Calculated properties

1. Ga3Mn2 (P4/m): HSE magnetization M 1.44 Bohr magnetons per atom
2. Ta8Au (I4/mmm): MACE-MPA-0 (machine-learned potential) volume per atom 18.2 A^3/atom
3. ordered Al0.4Ga0.6P0.4As0.6 (Cm): PET-OMAD-S+D3(BJ) (machine-learned potential) polycrystalline longitudinal sound velocity 5.465 km s⁻¹, transverse wave speed cT in a polycrystalline solid 3.025 km s⁻¹, elastic Debye temperature θD 363.1 K
4. TlSr2SbO6 (R-3), neutral Sr monovacancy (V_Sr), 30-site supercell, all Δμ = 0 relative to the elemental phases: GGA-PBEsol formation energy E_f 9.38 eV
5. RhNaRb2Cl6(11-20) slab (P-3m1), 10.4 Å thick: HSE E_vac − E_VBM 7.01 eV
6. ZnBa2Si3 (Fmmm), Al substitutional on Zn (Al_Zn), 1 out of 4: HSE density of electronic states g(E) within roughly 0.4 eV on either side of the Fermi level 0.359 states/eV per atom
7. Ni4MnSi6 (I-42m): MACE-MPA-0 (machine-learned potential) GH 55.60 GPa, modulus of elasticity (Hill average) 146.9 GPa, C11 214.1 GPa, C12 106.3 GPa, C13 101.5 GPa, C33 189.3 GPa
8. AlPt3 (I4/mcm), Cr substitutional on Al (Cr_Al), 1 out of 8: HSE12s density of electronic states g(E) within roughly 0.4 eV on either side of the Fermi level 0.458 states/eV per atom, spin polarisation of the electronic states near the Fermi level 3.44 %, largest local magnetic moment (spin contribution) 3.245 μB
9. PtSbAs(001) slab (P213), 12.4 Å thick: GGA-PBEsol electron affinity (EA) 4.74 eV
10. Sn2Ba2Sb3 (P-1): GGA-PBEsol a-axis lattice constant 5.140 Å, b-axis lattice constant 8.607 Å, unit-cell parameter c 11.62 Å
11. TaHf2Se6 (R-3), nanosheet, 4 monolayers: HSEsol computed Eg 0.00 eV
12. ordered Sn0.5Ge0.5Bi2Se4 (Cm), nanosheet, 1 ML: HSEsol computed direct band gap 0.457 eV
13. anti-K2NiF4-type K4OBr2: HSE volume per atom 31.9 A^3/atom [experiment: volume 31.25 Å³/atom (diffraction)]
14. ordered In0.125Ga0.375Al0.5N (P1), neutral Al-on-Ga antisite (Al_Ga) (site 2 of 3), 32-site supercell: r²SCAN average displacement of first-nearest-neighbor atoms away from the defect site -0.050 Å, largest atomic shift in the host crystal 0.054 Å
15. ordered W0.4Mo0.6S0.4Se1.6 (Cm), nanosheet, 2 monolayers: rVV10 (remark: doubtful) electron affinity (EA) 4.10 eV
16. Co3Ti5 (P63/mcm), neutral Ti self-interstitial (Ti_i), in the cobalt-rich limit, using a cell of 32 atoms: vdW-DF-C09 (remark: doubtful: it includes the strain energy of another functional's geometry) formation energy E_f 1.65 eV
17. Y8As4PSe3 (R-3m), neutral O interstitial (O_i), 32-site supercell, all Δμ = 0 relative to the elemental phases: DFT-LDA (remark: doubtful: it includes the strain energy of another functional's geometry) formation energy E_f -3.55 eV
18. Cu3MgO4 (Pm-3m): PBEsol+D3 (remark: doubtful: it includes the strain energy of another functional's geometry) heat of formation -1.06 eV/atom
19. Y6AsSb5 (C2/m): r²SCAN heat of formation -1.47 eV/atom
20. Sb2Se2Te (R-3m), I substituting for Te, 1 in 7: r2SCAN+D4 ΔE_sub 0.02 eV
21. LaMn2BSi2 (P4/mmm), neutral Si-on-B antisite, 24-atom cell: r2SCAN+rVV10 density of electronic states g(E) within roughly 0.4 eV on either side of the Fermi level 0.428 states/eV per atom, spin polarisation of the electronic states near the Fermi level -27.70 %, total spin magnetic moment of the cell 20.57 μB, largest local magnetic moment (spin contribution) 2.819 μB
22. NbTa3Hf3C7 (P1), neutral Hf monovacancy (V_Hf) (site 3 of 3), 28-site supercell: r²SCAN density of electronic states g(E) within roughly 0.4 eV on either side of the Fermi level 0.214 states/eV per atom
23. Ba4PdCuZn2 (P-6m2), Li substituting for Zn (next to 3 Pd), 1 in 8: GGA-PBEsol density of electronic states g(E) within roughly 0.4 eV on either side of the Fermi level 0.832 states/eV per atom
24. Zn3Rh2IrZr3(10-10) slab (P-62m), 6.3 Å thick: HSE (remark: doubtful: it includes the strain energy of another functional's geometry) surface energy per unit area 1.90 J m⁻²
25. InMn4Nb (F-43m), neutral In monovacancy (V_In), 24-site supercell: HISS density of electronic states g(E) within roughly 0.4 eV on either side of the Fermi level 0.246 states/eV per atom, spin polarisation of the electronic states near the Fermi level 10.00 %, total spin magnetic moment of the cell 53.07 μB, largest local magnetic moment (spin contribution) 4.107 μB
26. Ag6Al (R-3), (11-20) surface, 11.3 Å film: HSE work function 4.05 eV
27. SnTeS4, neutral Sn monovacancy (V_Sn) in a sheet, 36-site supercell: rev-vdW-DF2 computed largest Eg near the Fermi energy 0.641 eV, computed ε(lowest unoccupied) − ε(highest occupied) 0.110 eV
28. CuAg4 (I4/mmm): DFT-LDA density of electronic states g(E) within roughly 0.4 eV on either side of the Fermi level 0.261 states/eV per atom
29. Pd9ZrCa2 (P4/mmm), neutral Pd self-interstitial (Pd_i), 24-site supercell: OFR2 density of electronic states g(E) within roughly 0.4 eV on either side of the Fermi level 0.637 states/eV per atom
30. Ga3Co4Ge (P4/mmm): r²SCAN (remark: doubtful) GH 69.04 GPa, modulus of elasticity (Hill average) 183.8 GPa, C11 252.6 GPa, C12 148.4 GPa, C13 144.3 GPa, C33 254.2 GPa
31. Ni9Pt2Mn (P-3m1): GGA-PBEsol volume per atom 11.4 A^3/atom
32. Mn2Al5Cd7 (C2): GGA-PBEsol magnetization M 0.25 Bohr magnetons per atom